Ag6GeO4(SeO4) [I4_1/amd] was studied in DFT-r2SCAN, where its resistivity times mean free path along worst axis equals 784 ×10⁻¹⁶ Ω m².
Within r2SCAN+U, Ag2CuF6 [P2_1/c] is found to have a field gradient Vzz (Ag) of -16.1 ×10²¹ V/m², a field gradient's asymmetry (Ag) of 0.35, a field gradient Vzz (Cu) of -21.7 ×10²¹ V/m², a field gradient's asymmetry (Cu) of 0.13, a quadrupole coupling size (Cu) of 115 MHz and a highest NQR line (Cu) of 57.8 MHz.
GaSeF [Pnnm] was studied in r2SCAN+rVV10, where its nearest neighbours (Ga–F) equals 1.78 Å and its nearest neighbours (Ga–Se) equals 2.42 Å.
Ba5Sc6O14 [Cmc2_1] was studied in DFT-r2SCAN, where its mean electron effective mass equals 0.54 electron masses.
Experiment gives BaZn2As2 (tetragonal ThCr2Si2-type (beta), I4/mmm) a band gap of 0.23 eV (ceramic, four-probe dc conductivity). BaZn2As2 [Fddd] was studied in r2SCAN+rVV10, where its calculated band gap equals 0.42 eV.
BaAu3Ga2 [Cmcm] was studied in DFT-r2SCAN, where its bulk modulus equals 73 GPa.
K2Sn(SO4)2 [R-3m] was studied in DFT-HSE06, where its calculated band gap equals 5.23 eV.
Within DFT-r2SCAN, Ba3Pb(SO4)4 [Pm] is found to have a distance to the next valence band of 0.01 eV.
Within DFT-HSE06, La2CuZnO6 [R-3] is found to have a calculated band gap of 0.00 eV.
Within r2SCAN+rVV10, C15H14N2O2 [Pc] is found to have an electrons per atom (filled shells, N 2p) of 3.5 and a band centre from the valence band top (filled shells, N 2p) of -3.93 eV.
Within DFT-r2SCAN, Ca2Ir3As4 [Fmmm] is found to have an electrons per atom (filled shells, Ir 5d) of 7.9, a band centre from the Fermi level (filled shells, Ir 5d) of -3.59 eV, an electrons per atom (filled shells, As 4s) of 1.8, a band centre from the Fermi level (filled shells, As 4s) of -11.60 eV, an electrons per atom (filled shells, As 4p) of 3.7 and a band centre from the Fermi level (filled shells, As 4p) of -4.15 eV.
TaCrNi6 [Pmm2] was studied in DFT-r2SCAN, where its nearest neighbours (Ni–Ni) equals 2.43 Å, its nearest neighbours (Cr–Ni) equals 2.50 Å and its nearest neighbours (Ta–Ni) equals 2.52 Å.
Within DFT-r2SCAN, ZrTiW4 [F-43m] is found to have a field gradient Vzz (Zr) of 0.00 ×10²¹ V/m², a field gradient Vzz (Ti) of 0.00 ×10²¹ V/m², a field gradient Vzz (W) of -13.0 ×10²¹ V/m² and a field gradient's asymmetry (W) of 0.00.
Measurements on TiPt (Pm-3m) find a volume of 16.26 Å³/atom (diffraction). TiPt [P2_1/m] was studied in DFT-r2SCAN, where its volume equals 15.5 Å³ per atom.
Ca3MnN3 [Cmcm] was studied in DFT-r2SCAN, where its shear modulus equals 56.0 GPa, its Young's modulus equals 141 GPa, its Poisson ratio equals 0.25, its density equals 3.39 g/cm³, its hydrostatic bulk modulus equals 95.3 GPa and its universal anisotropy index equals 0.15.
Cs4BaU3S12 [Im-3m] was studied in r2SCAN+rVV10, where its volume equals 30.2 Å³ per atom.